According to HSE12s, antimony arsenide (space group Pmma, #51) (Pmma ordering, 67% unlike pairs) has a calculated band gap of 0.00 eV. In the lab, SbAs (R3m) shows a band gap of 0 eV (metallic, no gap).
At the PBEsol level, A15 Cr3Ru shows a calculated band gap of 0.00 eV. Experimentally, it has a band gap of 0 eV (Cr3Si type, a metal, no gap).
According to MS-B86bl, Mg3HfIr8 (space group P3m1, #156) (in the unit cell of Mg3HfCo8) has a calculated band gap of 0.00 eV.
According to PBEsol+DMFT, RbCuMnTe2 (space group I-4m2) (+1.2% uniaxial strain along [001]) has a calculated band gap of 1.65 eV.
According to HSE06, SrCu2O2 (space group I4_1/amd, #141) has a calculated band gap of 3.26 eV. When it is measured, the band gap is 3.3 eV (298 K).
According to LDA, rock-salt gallium monotelluride (space group Fm-3m, #225) (uniaxially strained by +0.5% along [110]) has a calculated band gap of 0.00 eV. As measured, unstrained GaTe (C2/m) has a band gap of 1.66 eV (298 K).
According to GW (G0W0 from HSE06), CrFBr2 (space group Immm, #71) (in the unit cell of CrFCl2) has a calculated band gap of 3.53 eV.
At the HSE06 level, GaIn3AlN5 (space group R3m, #160) (uniaxially strained by -2.25% along [11-20]) shows a calculated band gap of 1.07 eV.
At the HSE06 level, Rb2Cu2TiS4 (space group P4_2/mcm, #132) (under biaxial strain of +1% in the (001) plane, other dimensions fixed) shows a calculated band gap of 2.72 eV. When unstrained Rb2Cu2TiS4 (P42/mcm) is measured, the optical gap is 2.19 eV (at an unstated temperature, from optical measurements).
According to HSEsol, Ta2MoS2Se4 (space group P3m1, #156) has a calculated band gap of 0.00 eV.
According to PBEsol, Ag9Zn (space group Pmmm, #47) has a calculated band gap of 0.00 eV.
According to r2SCAN0, Mg8SeTe7 (space group Pmm2, #25) (uniaxial strain ∥ [010]: +4.5%, transverse dimensions constant) has a calculated band gap of 3.76 eV.